Calculated properties

DFT (PBE) run on anatase hafnium oxide (#141), (100) slab, 6.0 Å thin film finished: ionization energy = 6.39 eV
DFT-LDA run on Pb2ZrTiO6 (PZT 50/50) (#38), (010) slab, 16.1 Å thin film finished: computed bandgap = 2.36 eV
mBJ run on GaInP2N4O2 (#1) finished: hole eff. mass (directional harmonic avg.) = 2.286 m0
PET-OMat-S (machine-learned potential) run on InSbTe3 (#9), (010) slab, 8.2 Å thin film finished: surface energy per unit area = 0.10 J m-2
DFT (PBEsol) run on ZrTiO4 (zirconium titanate) (#13), (001) slab, 7.6 Å thin film finished: surface energy per unit area = 1.09 J m-2
PET-OMat-S+D3(BJ) (machine-learned potential) run on Ga3AlP2As2 (Cm), (010) surface, 7.9 Å film finished: surface energy per unit area = 0.94 J m-2
PET-OMAD-S (machine-learned potential) run on Pt2S2SeTe (P3m1), neutral Se-on-Te antisite, 24-atom cell, from the pure elements (remark: doubtful: it includes the strain energy of another functional's geometry) finished: formation enthalpy = -0.16 eV
DFT (PBEsol) run on Ca3Hg2, (100) film, about 8 Å thick, with Tl for the outermost Hg finished: mean distance to the closest neighbouring atom = 3.137 Å, thickness between the outermost atoms = 6.735 Å, distance from a substituent to the closest unsubstituted atom of the slab = 3.138 Å
r2SCAN+D3(BJ) run on BiSb3SSe5 (#8) (remark: doubtful: it includes the strain energy of another functional's geometry) finished: ΔHf = -0.29 eV per atom
DFT (PBEsol) run on galena (lead sulfide) (#225) finished: unit-cell parameter a = 5.908 Å, crystal density = 7.707 g/cm³, mean distance to the closest neighbouring atom = 2.954 Å, average nearest-neighbor distance around S (CN = 6) = 2.954 Å; vs experimental value: a = 5.94 Å (300 K), density = 7.5 g/cm³ (cubic)
PBE+D3(BJ) run on InGaSe2 (P63mc) finished: effective mass of electrons = 0.08 m0
HSE06 hybrid DFT run on La2O2Te (I4/mmm), (101) surface, 7.9 Å film finished: electron affinity (EA) = 1.09 eV
DFT (PBEsol) run on T′-lanthanum cuprate (#139), (100) slab, 5.9 Å thin film finished: WF = 4.33 eV
DFT (PBEsol) run on Ga3Pt2 (#164), (0001) slab, 20.9 Å thin film finished: WF = 4.49 eV
PBE+D3(BJ) run on 2H-copper gallium oxide, (11-20) slab, 5.9 Å thin film finished: ionization energy = 4.79 eV
optB86b-vdW run on δ-molybdenum mononitride (#186), W_Mo (site 2 of 2), 1 out of 16 (remark: doubtful: it includes the strain energy of another functional's geometry) finished: substitution energy E_sub = 0.43 eV
r2SCAN+rVV10 run on AlNO4 (I-4), (100) surface, 4.6 Å film finished: electron affinity (EA) = 4.61 eV
r2SCAN0 run on Mg6S2Se3Te (#156), Cl_Se (site 1 of 3), 1 out of 12 (remark: doubtful) finished: total spin magnetic moment of the cell = 0.000 Bohr magnetons, max. atomic spin moment ms = 0.000 Bohr magnetons
r2SCAN meta-GGA run on Ba5Si3 (#130), neutral V_Si (next to 9 Ba), periodic cell with 32 atoms finished: mean radial shift ⟨Δr⟩ of the defect's first neighbours (negative if inward) = 0.116 Å, displacement d_max of the most displaced host atom = 0.138 Å
DFT (PBEsol) run on HfNb2CN2 (P-3m1), (10-10) surface, 10.9 Å film finished: WF = 4.16 eV
DFT (PBE) run on Zn4CdMg3Se8 (#156) finished: hole eff. mass (directional harmonic avg.) = 0.330 m0, mixing energy relative to CdZnSe2 and MgZnSe2 in the P3m1 structure = 0.002 meV/atom
PET-OMat-S (machine-learned potential) run on CuNiSe2S2 (#10) finished: ΔHf = -0.15 eV per atom
DFT (PBE) run on InGaPSb (P3m1), Pb substituting for Ga, under +2% of biaxial strain in the (0001) plane (on the ordered crystal's own axes), 1 in 9 finished: unit-cell parameter a = 4.359 Å, lattice constant c = 7.136 Å, average nearest-neighbor distance at the 4-coordinate dopant site = 2.944 Å, volumetric strain based on volume per atom = 0.441 %
PET-OMat-S (machine-learned potential) run on tetragonal zirconium oxysulfide, (100) slab, 3.6 Å thin film finished: surface energy per unit area = 0.29 J m-2
DFT-LDA run on Mo2S3Se, 2D sheet (remark: doubtful) finished: hole eff. mass (directional harmonic avg.) = 3.566 m0
HSEsol run on NbTaO5 (#11), N_O (next to 1 Nb and 1 Ta), 1 out of 20 (remark: doubtful) finished: computed width of the largest electronic gap close to EF = 2.579 eV
DFT (PBEsol) run on InAl3Ga2N6 (Cm), Zn substituting for In, 1 in 4 finished: total spin magnetic moment of the cell = 0.947 Bohr magnetons, max. atomic spin moment ms = 0.195 Bohr magnetons
DFT (PBE) run on Ru3Ta (#221), (111) slab, 4.5 Å thin film (remark: doubtful: it includes the strain energy of another functional's geometry) finished: surface energy per unit area = 2.27 J m-2
PET-OMAD-S (machine-learned potential) run on TaNbN2 (Pmma), neutral N interstitial, 32-atom cell, from the pure elements finished: formation enthalpy = 3.91 eV
SevenNet-l3i5 (machine-learned potential) run on LaTaO4 (I-4m2) finished: V/N = 16.5 A^3/atom; vs experimental value: LaTaO4 (Cmc21): volume = 13.72 Å³/atom (diffraction)
DFT (PBEsol) run on PtSn4 (Ccce), (001) surface, 6.4 Å film finished: density of states N(E) averaged over approximately EF ± 0.2 eV = 0.498 states/eV per atom
PET-OMat-S (machine-learned potential) run on VCu3SeS3 (#160) finished: Voigt–Reuss–Hill shear modulus = 24.88 GPa, Young's modulus E in the Hill approximation = 62.36 GPa, maximum phonon frequency at Γ (simulation cell) = 430.8 cm-1, mixing energy relative to Cu3VSe4 and Cu3VS4 in the P-43m structure = -2.381 meV/atom, VRH Poisson's ratio = 0.253, longitudinal sound velocity vl (polycrystalline) = 4.210 km s⁻¹